When PtS (P42/mmc) is measured, the volume is 18.36 Å³/atom (diffraction). With PET-OMat (a learned potential that was trained on PBE), at its own relaxed structure and not DFT's, we obtain for PtS (space group P42/mmc) a volume of 19.0 Å³/atom.
With r2SCANh, we obtain for α-copper(I) azide a volume of 13.2 Å³/atom.
When AgBr (Fm-3m) is measured, the formation enthalpy is -100.37 kJ/mol (298 K). With r2SCAN-L, we obtain for rock-salt AgBr (space group Fm-3m) a formation energy of -0.44 eV/atom.
Measurements on In3Ce (Pm-3m) find a volume of 25.80 Å³/atom (diffraction). With MACE-MPA-0 (a learned potential that was trained on PBE), at its own relaxed structure and not DFT's, we obtain for cubic In3Ce (space group Pm-3m) a volume of 26.1 Å³/atom.